HfO₂ (Pca2₁), shear strain of +3% between the [100] and [010] directions
functional: LAK
calculated band gap: 5.09 eV
observed: unstrained HfO2 (amorphous): band gap 5.7 eV (electron energy loss spectroscopy)

Ta₂LiRbO₆ (Fm3̄m), fixed CsLiTa₂O₆ cell
functional: HSE06@PBE
calculated band gap: 3.92 eV

GeBiSbS₄ (R3m)
functional: vdW-DF-cx
calculated band gap: 0.21 eV

Na2La2Ti3O10 (I4/mmm), at 4 GPa
functional: PBEsol
calculated band gap: 2.09 eV
observed: Na2La2Ti3O10 (I4/mmm) at ambient pressure: band gap 3.5 eV (powder)

orthorhombic Sr₂Si, +1.5% (010) biaxial strain
functional: PBE+D3(BJ)
calculated band gap: 0.30 eV

NbV₂TiO₈ (Cmm2), shear strain of +1.12% between the [001] and [100] directions
functional: PBEsol
calculated band gap: 0.00 eV

ScGa2AlN4 (P3m1), at 4 GPa
functional: HSE06
calculated band gap: 3.73 eV

PdS₂ (Pa3̄), fixed PdSe₂ cell
functional: HSEsol
calculated band gap: 0.00 eV
observed: unstrained PdS2 (Pbca): band gap 0.7 eV

NaSbO2 (P4mm), +2% biaxial strain in the (110) plane
functional: HSE06@PBE
calculated band gap: 1.60 eV

Nb₂TaSbO₁₀ (Pm)
functional: HSE06
calculated band gap: 2.97 eV

Sb₂SSeI₂ (Pmn2₁)
functional: r2SCAN+D3(BJ)
remark: doubtful: the k-points may have missed a band edge, or a crossing of bands
calculated band gap: 1.71 eV

Tl3AsS3 (R3m), +1% biaxial strain in the (11-20) plane
functional: HSE06@PBE
calculated band gap: 1.36 eV

B2 CsBr, +1.2% (110) biaxial strain
functional: HSE06@PBE
calculated band gap: 5.66 eV
observed: unstrained CsBr (Pm-3m): band gap 7.3 eV

In₄PAs₂Sb (Pmm2), +2.4% (001) biaxial strain
functional: PBEsol
calculated band gap: 0.00 eV

ZnCdS₂ (P3m1)
functional: HSE06@PBE
calculated band gap: 2.42 eV

zinc-blende ZnS (F4̄3m), +3% (001) biaxial strain
functional: HSE06@PBE
calculated band gap: 3.13 eV
observed: unstrained ZnS (sphalerite, F-43m): band gap 3.6 eV

SnSiC2 (R3m), +2.4% biaxial strain in the (0001) plane
functional: GW (G0W0 from PBEsol)
calculated band gap: 1.75 eV

WOS (Cmmm), -1% axial strain in the [100] direction
functional: LAK
calculated band gap: 0.00 eV

Cd7S6Se (R3m), -1.5% biaxial strain in the (0001) plane
functional: PW91
calculated band gap: 0.71 eV

In₂GaSb₂As (P3m1)
functional: LDA
calculated band gap: 0.00 eV

MgGeO₃ ilmenite
functional: HSE06
calculated band gap: 5.44 eV
observed: MgGeO3 (Pbca): optical gap 5.68 eV (polycrystal, 295 K, diffuse reflectance)

MoWTe₄ (P6̄m2), (0001)-plane biaxial strain: +4.5%, cell clamped out of plane
functional: WC
calculated band gap: 0.34 eV

HfAl₂BaO₆ (P4/mmm)
functional: PBE
calculated band gap: 2.22 eV

GaIn₃O₆ (R3), (0001)-plane biaxial strain: +2.4%, cell clamped out of plane
functional: HSEsol
calculated band gap: 2.17 eV

CsCl-type AlPd, +0.5% (110) biaxial strain
functional: PBE
calculated band gap: 0.00 eV

AlIn₃O₆ (R3)
functional: PW91
calculated band gap: 1.59 eV

CdZn3Te4 (P3m1), +1.5% uniaxial strain along [0001]
functional: PBE0
calculated band gap: 2.24 eV

GeSi4 (Cm), +1% biaxial strain in the (100) plane
functional: r²SCAN
calculated band gap: 0.68 eV
observed: Si0.8Ge0.2 (alloy, amorphous): optical gap 1.62 eV (film, hydrogenated (a-Si1-xGex:H), glow discharge)

GeSb₂S₂Te₂, two-dimensional crystal
functional: HSE06@PBE
calculated band gap: 1.32 eV

Pb2AsTaO6 (Amm2)
functional: HSE06@PBE
calculated band gap: 1.42 eV

Bi₂NiRu (P3̄m1), +0.8% (0001) biaxial strain
functional: PBEsol
calculated band gap: 0.00 eV

CdI2-type MgCl₂
functional: r2SCAN+D4
calculated band gap: 6.46 eV
observed: MgCl2 (R-3m): band gap 7.5 eV (estimated from Cl K X-ray emission and absorption spectra)